Crystal	Symmetry	System	expt.	Method	Remark	Result
trigonal elemental selenium	#154	+0.8% biaxial strain in the (10-10) plane	unstrained Se (trigonal selenium, P3121): highest zone-centre phonon = 237 cm⁻¹ (single crystal, A1, Raman)	PBEsol+D3(BJ)	without LO-TO splitting	highest-frequency Γ mode without LO–TO splitting 191 1/cm
BaCdAsF	P4/nmm	on the lattice of BaCdPF	-	HSE06@PBE	-	calculated minimum direct band gap 1.721 eV
hcp zirconium	-	-3.6% biaxial strain in the (0001) plane	-	LDA	-	minimum optical phonon frequency ω_min at the Γ point (imaginary modes negative) 27.06 1/cm
K1 Mn1 P2 S7	#5	-	-	HSE06	-	net spin moment 0.36 μB per atom
Mo1 O6 W1	#85	-	-	RPBE	doubtful	average electron effective mass 0.25 m0
Ga2 S1 Te1	#166	-	-	LDA	-	average DOS within approximately ±0.2 eV of the Fermi level 0.438 states/eV per atom; mean Fermi velocity ⟨vF⟩ 8.274 10⁵ m/s
Mo3 S8 Ta1	#44	+1% uniaxial strain along [010], other dimensions held	-	r2SCAN+rVV10	-	average DOS within approximately ±0.4 eV of the Fermi level 0.217 states/eV per atom
beta-manganese monoboride	-	at 4.5 GPa	MnB (Pnma) at ambient pressure: volume = 8.59 Å³/atom (300 K, diffraction)	PBEsol	-	atomic volume 8.0 A^3/atom
InN	F-43m	-	InN (P63mc): volume = 15.39 Å³/atom (diffraction)	PBEsol	-	atomic volume 15.5 A^3/atom
anatase titanium(IV) oxide	-	+2% uniaxial strain along [001]	-	GFN1-xTB (tight binding)	-	minimum optical phonon frequency ω_min at the Γ point (imaginary modes negative) -105.3 1/cm
Ag1 Ga1 Y2	#123	-	-	PBEsol	-	second-order elastic constant C13 60.81 GPa; second-order elastic constant C33 109.0 GPa; second-order elastic constant C44 44.41 GPa; Hill-averaged Poisson ratio 0.297; aggregate compressional wave velocity VP 4.258 km s⁻¹; vt (polycrystal) 2.288 km s⁻¹
Ga1 Mn3	#223	-	Ga1 Mn3 (D0_22, I4/mmm): ordered moment = 3.29 μB (for Mn, 2b site, total magnitude, tilted 21 deg from c-axis, neutron diffraction)	r2SCAN	-	average DOS within approximately ±0.2 eV of the Fermi level 0.424 states/eV per atom; spin polarisation near the Fermi level -12.00 %; highest spin magnetic moment among all atomic sites 3.766 μB